First-principles data

[AM05] HfN3Nb2 in P4/mmm: formation enthalpy = -1.54 eV per atom
[PBE] beta-cobalt (remark: doubtful): density of states N(E) averaged over approximately EF ± 0.4 eV = 2.306 states/eV per atom, Voigt–Reuss–Hill shear modulus = 160.3 GPa, modulus of elasticity (Hill average) = 397.2 GPa, largest normal-mode wavenumber at the simulation cell's Brillouin-zone center = 281.5 1/cm, polycrystalline Poisson's ratio ν (Hill average) = 0.239, polycrystalline longitudinal elastic wave velocity vl = 7.002 km/s [lab value: Young's modulus = 199.7 GPa (β (fcc), 298 K), Poisson's ratio = 0.337 (β (fcc), 298 K); Co (P63/mmc): shear modulus = 75 GPa, longitudinal speed of sound = 5.732 km/s]
[PET-OMAD-S (machine-learned potential)] SeTe2Zn3 in P-3m1: Voigt–Reuss–Hill shear modulus = 27.50 GPa, modulus of elasticity (Hill average) = 72.32 GPa, elastic stiffness constant C11 = 96.53 GPa, elastic stiffness constant C12 = 46.53 GPa, elastic stiffness constant C13 = 50.15 GPa, elastic stiffness constant C33 = 98.78 GPa
[HSE06@PBE] SnTe3Tl2 in C2/m, under biaxial strain of +1.2% in the (001) plane: calculated band gap = 0.43 eV
[PET-OMat-S (machine-learned potential)] GaN5Sc4 in I4/m: elastic stiffness constant C44 = 147.7 GPa, polycrystalline Poisson's ratio ν (Hill average) = 0.229, polycrystalline longitudinal elastic wave velocity vl = 8.739 km/s, isotropic aggregate VS = 5.181 km/s, Debye temperature (elastic) = 762.2 K
[PBE] ZrCr4In8 in Fmm2: formation enthalpy = 0.25 eV per atom
[MACE-MPA-0 (machine-learned potential)] Fe5Cu3 in I4/mmm (remark: without LO-TO splitting): highest-frequency Γ mode without LO–TO splitting = 264 1/cm
[PBE] CdO3Zn2 in Imm2, under biaxial strain of +1.5% in the (100) plane: mean atomic volume = 14.0 Å³ per atom
[PBEsol+D3] copper indium diselenide in P-4m2, under biaxial strain of +2% in the (001) plane (remark: without LO-TO splitting): highest-frequency Γ mode without LO–TO splitting = 222 1/cm [lab value: unstrained CuInSe2 (I-42d): highest zone-centre phonon = 212 cm⁻¹ (unpolarised far-infrared reflectivity)]
[MACE-MPA-0+D3(BJ) (machine-learned potential)] Ga3InS2Se2 in P3m1, +3% strain applied along the [1-100] axis: strain energy Es = 5.072 meV/atom, uniaxial stress (tension positive) = 2.187 GPa
[r2SCAN] CaMnO3 in I4/mcm (remark: doubtful: it includes the strain energy of another functional's geometry): formation enthalpy = -2.61 eV per atom [lab value: CaMnO3 (Pnma): formation enthalpy = -1238 kJ/mol (powder)]
[PBEsol] Al3O4 in Fd-3m: formation enthalpy = -2.62 eV per atom
[PBEsol] CdPbTe2 in R-3m, -2.4% strain applied along the [0001] axis: calculated band gap = 0.00 eV
[PET-OMat-S (machine-learned potential)] Cl4MgZn, sheet: formation enthalpy = -1.66 eV per atom
[PET-OMat-S (machine-learned potential)] tungsten disulphide, sheet: formation enthalpy = -0.66 eV per atom
[PBEsol] GeSi13 in Cm, -4.5% (001) biaxial strain, out-of-plane dimension fixed: average nearest-neighbor distance = 2.277 Å, shortest Ge–neighbor distance in the first coordination shell = 2.313 Å, longest Ge–X distance (X = first-shell neighbor) = 2.338 Å
[r2SCAN] MgMn6Sn6 in P6/mmm, ferromagnetic: density of states N(E) averaged over approximately EF ± 0.4 eV = 0.531 states/eV per atom, degree of spin polarisation around EF = -13.65 %, largest atomic spin magnetic moment = 2.960 Bohr magnetons [lab value: MgMn6Sn6 (P6/mmm): ordered moment = 2.32 μB (powder, for Mn, 2 K, neutron diffraction)]
[PET-OMat-S (machine-learned potential)] Mg3CdGe2Si2N8 in P1: Voigt–Reuss–Hill shear modulus = 91.94 GPa, modulus of elasticity (Hill average) = 230.0 GPa, polycrystalline Poisson's ratio ν (Hill average) = 0.251, polycrystalline longitudinal elastic wave velocity vl = 7.942 km/s, isotropic aggregate VS = 4.581 km/s, Debye temperature (elastic) = 664.8 K
[PBE+D3(BJ)] PtS3SeSn in P3m1, under biaxial strain of +1.6% in the (0001) plane: strain energy Es = 5.464 meV/atom, average in-plane stress (σxx + σyy)/2 (tensile > 0) = 2.661 GPa
[PBE] AlBi2FeO6 in R-3, under biaxial strain of +2% in the (0001) plane (remark: doubtful): calculated band gap = 0.72 eV
[r²SCAN+rVV10] fcc iridium in Fm-3m: elastic stiffness constant C44 = 283.8 GPa, polycrystalline Poisson's ratio ν (Hill average) = 0.241, polycrystalline longitudinal elastic wave velocity vl = 5.635 km/s, isotropic aggregate VS = 3.291 km/s, Debye temperature (elastic) = 448.5 K [lab value: C44 = 256 GPa (single crystal, 300 K), Poisson's ratio = 0.26, longitudinal speed of sound = 5.38 km/s (298 K), transverse speed of sound = 3042 m/s (polycrystal, 293 K), Debye temperature = 430 K (fcc)]
[WC+SOC] hexagonal dicobalt germanide: calculated band gap = 0.00 eV [lab value: band gap = 0 eV (hexagonal, metallic, no gap)]
[LDA] Ag2InMg in Fm-3m (remark: doubtful: the k-mesh, or the interpolation on it, may be too coarse): density of states N(E) averaged over approximately EF ± 0.2 eV = 0.216 states/eV per atom, average Fermi velocity = 13.95 10⁵ m/s
[WC] wurtzite gallium(III) phosphide in P63mc: mean atomic volume = 20.6 Å³ per atom [lab value: GaP (F-43m): volume = 20.24 Å³/atom (diffraction)]
[PBEsol] Ge2LaPd2 in I4/mmm, lattice fixed to that of CaPd2Ge2: density of states N(E) averaged over approximately EF ± 0.2 eV = 0.556 states/eV per atom, direction-averaged ωp = 5.086 eV, Drude ħω_p (ab-plane component) = 4.375 eV, bare c-axis plasma frequency ωp,c = 6.270 eV, direction-averaged resistivity scaling figure of merit (ρ0λ) = 11.66 10⁻¹⁶ Ω m², basal-plane resistivity scaling figure of merit (ρ0λ) = 14.43 10⁻¹⁶ Ω m²
[LDA] Al2AsP in R3m, +1% strain applied along the [0001] axis: calculated band gap = 1.20 eV
[LDA (VWN)+SOC] AgLuS2 in R-3m: calculated lowest direct bandgap = 2.047 eV
[PBEsol] CdMg2O4Zn in C2/m, +2% (100) biaxial strain, out-of-plane dimension fixed: average nearest-neighbor distance = 2.172 Å, shortest Mg–neighbor distance in the first coordination shell = 2.194 Å, longest Mg–X distance (X = first-shell neighbor) = 2.242 Å
[PBE] NiSi4Ti3 in Pmc21, under biaxial strain of +0.5% in the (001) plane: mean atomic volume = 14.4 Å³ per atom
[r2SCAN] GeO8SnTi2 in P3, 6 GPa: mean atomic volume = 18.0 Å³ per atom
[HSE06] Cu2F5Li in Cmcm: largest atomic spin magnetic moment = 0.834 Bohr magnetons
[LDA (VWN)] AgCrTe2 in R3m, under biaxial strain of +2% in the (0001) plane: net spin moment = 0.75 μ_B/atom